Computed values

1. Li₃SnTe in P4/nmm, #129: DFT-PBEsol incompressibility 32 GPa
2. YPdGeSi in Cmcm, (101) surface: r2SCAN+rVV10 surface energy σ 1.36 J/m2
3. Be2(BO3)(OH)·H2O in P1: DFT-HSE06 calculated direct band gap 7.63 eV
4. AgCdZn2 in Cmcm: DFT-r2SCAN current spin polarisation (positive for majority spin) 0.00 %, smallest principal plasma frequency 8.10 eV, plasma frequency maximized over polarization directions 8.46 eV, ρ × λ 10.3 10⁻¹⁶ Ω m², resistivity × electron MFP, best axis 9.9 10⁻¹⁶ Ω m², worst-axis ρλ product 10.9 10⁻¹⁶ Ω m²
5. ordered Hg₀.₅Zn₀.₅As₂ in P4₁, #76, temperature: 600, bands: hse06, carriers: electrons, doping: 19: AMSET without the carriers' screening of phonons (r2SCAN's bands fitted to HSE06's, with spin-orbit coupling) relative contribution of polar optical phonons to electron scattering in the pure crystal at 600 K 93 %, electron POP scattering rate at 600 K (undoped crystal) 20.8 per ps, S (AMSET, ne = 10¹⁹ cm⁻³, T = 600 K) -188 μV/K
6. Se₅S in P2/c, #13: DFT-HSE06 calculated direct band gap 1.86 eV
7. Lu₂Sc₄SiS₅(0 2 1) in Cmcm, #63: DFT-r2SCAN surface energy σ 1.10 J/m2
8. SrCu4Sn2 in I4/mcm, (100) surface: DFT-r2SCAN surface energy σ 0.90 J/m2
9. huntite-type YGa3(BO3)4 in R32: r2SCAN, static, by perturbation theory maximum static SHG coefficient for parallel polarizations 2.04 pm/V, powder-averaged static SHG coefficient 1.41 pm/V
10. Al₃B(0001) in R3̄m, #166: DFT-r2SCAN surface energy σ 0.98 J/m2
11. K₃LiCuSiAs₃ in P2₁/m, #11: r2SCAN+rVV10 mass density 3.23 g/cc, decomposition energy ΔEd (compound minus competing phases) 27 meV/atom, cohesive energy of the solid 3.03 eV per atom
12. ScGe2 in Cmcm, (010) surface: DFT-r2SCAN surface energy σ 1.10 J/m2
13. KNbS₂ in P6₃/mmc, #194: r2SCANh calculated energy band gap 1.40 eV
14. ilmenite-type LiAsO3 in R-3: G₀W₀@r2SCAN G0W0 Fermi surface complexity factor for holes 5.8, G₀W₀ quasiparticle hole mass in the direction of smallest mass 2.80 m_0, G0W0 hole effective mass along the heaviest direction 6.44 m_0, assured G₀W₀ valence-band complexity factor 5.8, assured hole DOS mass mdh from single-shot GW 12.30 m_0
15. Lu₅Y₅Ni₄Pt₄Cu₂Pb₂Sb₈ in I4̄, #82: DFT-r2SCAN G-modulus 55.1 GPa, Young's modulus 139 GPa
16. Ni₄SiB(123̄2) in P6̄, #174, no spin: DFT-r2SCAN surface energy σ 2.26 J/m2
17. vanadium dihydride in I4/mmm, #139: DFT-r2SCAN volume per atom 6.7 A^3/atom [measured: VH2 (Fm-3m): volume 6.49 Å³/atom (diffraction)]
18. CuPtO2 in Pmna, temperature: 300: r2SCAN+U Γ_4ph/Γ_total of heat-carrying phonons at 300 K (r2SCAN+U, BTE) 13.4 %, Λ50 (r2SCAN+U phonon BTE, 300 K) 197.3 nm
19. 2H-copper(I) aluminate in P6₃/mmc, #194: first-order quasi-harmonic phonons in HSE06 (with r2SCAN's k-mesh correction) vibrationally corrected HSE06 volume V at T = 300 K 10.07 A^3/atom, proportion of the positive thermal expansion contribution cancelled by negative-Grüneisen phonons at 300 K in HSE06 3 %, lattice thermal expansion coefficient (1/a)(da/dT) at 300 K using HSE06 8.1 ppm/K, thermal expansion coefficient along the b axis at 300 K (HSE06) 8.1 ppm/K, HSE06 linear thermal expansivity parallel to c at T = 300 K 2.5 ppm/K, minimum principal thermal expansivity at 300 K calculated with HSE06 2.5 ppm/K [measured: volume 9.99 Å³/atom (diffraction); CuAlO2 (delafossite, R-3m): linear thermal expansion coefficient 4.1 10⁻⁶/K (along c), linear thermal expansion coefficient 4.1 10⁻⁶/K (along c, 298 to 1273 K)]
20. ordered Cd₀.₅Zn₀.₅P₂(1 1 1) in Pc, #7: DFT-r2SCAN (remark: may be polar) surface energy σ 0.74 J/m2
21. CsCl-type MgRh in Pm-3m: DFT-r2SCAN E_form -0.47 eV per atom
22. BaIn₂Se₂ in R3̄m, #166: rev-vdW-DF2 mass density 5.47 g/cc, decomposition energy ΔEd (compound minus competing phases) 23 meV/atom
23. NiPd₄O₅ in P4₂/m, #84, temperature: 300: r2SCAN+U Γ_4ph/Γ_total of heat-carrying phonons at 300 K (r2SCAN+U, BTE) 10.0 %, Λ50 (r2SCAN+U phonon BTE, 300 K) 169.0 nm
24. ordered Sn₀.₅Si₀.₅O₂ in I4₁/amd, #141: DFT-r2SCAN incompressibility 225 GPa